Simulation summary

1. GeBiSbTe₄ (space group R3m), -0.5% biaxial strain parallel to (0001): rev-vdW-DF2 (remark: doubtful: the gap is so narrow that the bands may be inverted) electron band mass 0.12 m_e
2. cubic SrTiO3 (space group Pm-3m), -1.5% uniaxial strain along [111]: LDA unit-cell edge length a 3.852 angstrom, crystallographic density Dx 5.330 g/cm³, average nearest-neighbour interatomic distance 2.082 angstrom, shortest O–neighbor distance in the first coordination shell 1.926 angstrom, longest O–X distance (X = first-shell neighbor) 1.926 angstrom, mean transverse strain ε_trans 0.390 %; vs measured: unstrained SrTiO3 (Pm-3m): a = 3.906 Å; unstrained SrTiO3 (isometric, Pm-3m): density = 5.13 g/cm³ (single crystal)
3. Cd₅ZnO₆ (space group P3̄m1), +3% biaxial strain parallel to (0001): PBEsol+D3 average volume per atom 12.6 Å3/atom
4. Na₄AuBiS₄ (space group C2/m), under uniaxial strain of -2.4% in the [010] direction: PBEsol longest Bi–X distance (X = first-shell neighbor) 2.753 angstrom, mean transverse strain ε_trans 0.838 %
5. titanium orthosilicate (space group P2₁/c): r²SCAN crystallographic density Dx 4.288 g/cm³, average nearest-neighbour interatomic distance 1.796 angstrom, unit-cell edge length a 5.209 angstrom, b 4.388 angstrom, c-axis lattice parameter 5.161 angstrom, β (conventional cell) 113.2 °
6. GaAlNAs (space group R3m), (0001)-plane biaxial strain: +1.5%, cell clamped out of plane: r²SCAN average nearest-neighbour interatomic distance 2.072 angstrom, shortest Al–neighbor distance in the first coordination shell 1.876 angstrom, longest Al–X distance (X = first-shell neighbor) 1.876 angstrom
7. InGaO₃ (space group R3̄), P = 4 GPa: PBEsol relative volume change -2.015 %
8. BiNbSe₄ (space group P6̄m2): PBE+D3(BJ) average volume per atom 24.0 Å3/atom
9. Al₄Te₂SeS (space group P3m1): HSE06 calculated smallest direct gap 2.195 eV
10. AlB2-type lutetium disilicide, +1.5% biaxial strain parallel to (0001): PBE lowest ω_opt(Γ) (< 0 if imaginary) 149.7 1/cm
11. MoRh (space group P4/mmm): MACE-MPA-0 (machine-learned potential) GH 158.4 GPa, VRH-averaged elastic modulus E 401.9 GPa, ν (Hill average) 0.269, polycrystalline P-wave velocity 6.708 km s⁻¹, transverse acoustic velocity vT in polycrystalline form 3.772 km s⁻¹, ΘD (elastic) 508.6 K
12. V₂S₃Se, isolated sheet, under an in-plane biaxial strain of +2%: r²SCAN average nearest-neighbour interatomic distance 2.399 angstrom, thickness excluding van der Waals radii 3.094 angstrom, shortest V–neighbor distance in the first coordination shell 2.372 angstrom, longest V–X distance (X = first-shell neighbor) 2.520 angstrom
13. ZrWS2Se2, sheet: PBE (remark: doubtful) mean density of states in a window of roughly ±0.2 eV centred on EF 0.494 states/eV per atom
14. Ge3N4 (space group P31c), -1% uniaxial strain along [0001]: PBE (remark: doubtful) directionally averaged hole effective mass (harmonic mean) 1.364 m_e
15. pearl ash (space group P6₃/mmc), under uniaxial strain of -1.5% in the [0001] direction: SevenNet-0+D3(BJ) (machine-learned potential) strain energy 0.208 meV/atom, tension-positive uniaxial stress -0.271 GPa
16. K2CuSb (space group Cmcm), +2% biaxial strain in the (001) plane: PBE average volume per atom 34.2 Å3/atom
17. Sc₄S₃Se₃, isolated sheet: PBE valence band maximum below the vacuum level 6.49 eV
18. tungsten disulphide, isolated sheet, uniaxial ε = +3% along the shortest lattice translation: PBE average nearest-neighbour interatomic distance 2.411 angstrom, thickness excluding van der Waals radii 3.117 angstrom, shortest S–neighbor distance in the first coordination shell 2.411 angstrom, longest S–X distance (X = first-shell neighbor) 2.436 angstrom, in-plane transverse strain -0.677 %
19. Mn₂AsPS₆, isolated sheet, under an in-plane biaxial strain of +1.5%: LDA electron affinity (EA) 5.36 eV
20. 2H-carborundum, +0.5% biaxial strain parallel to (0001): GW (G0W0 from LDA) calculated bandgap 3.26 eV; vs measured: unstrained SiC (2H, P63mc): band gap = 3.3 eV (indirect)
21. CoNiCu₂ (space group Pmm2), under uniaxial strain of -1% in the [100] direction: PBE magnetic moment per atom 0.51 μB per atom
22. wurtzite indium(III) nitride, (0001)-plane biaxial strain: +3%, cell clamped out of plane: MACE-MPA-0 (machine-learned potential) (remark: without LO-TO splitting) highest phonon wavenumber at q = 0 (without LO–TO splitting) 516 1/cm; vs measured: InN (F-43m): highest zone-centre phonon = 457 cm⁻¹ (film, Raman scattering)
23. In2O3 (space group Pbcn), -0.5% biaxial strain in the (100) plane: PBE longest In–X distance (X = first-shell neighbor) 2.342 angstrom, lattice strain Δd/d0 of the (100) planes 0.550 %
24. marcasite-type RuSb2 (space group Pnnm), +1.2% biaxial strain in the (001) plane: PBE (remark: without LO-TO splitting) highest phonon wavenumber at q = 0 (without LO–TO splitting) 222 1/cm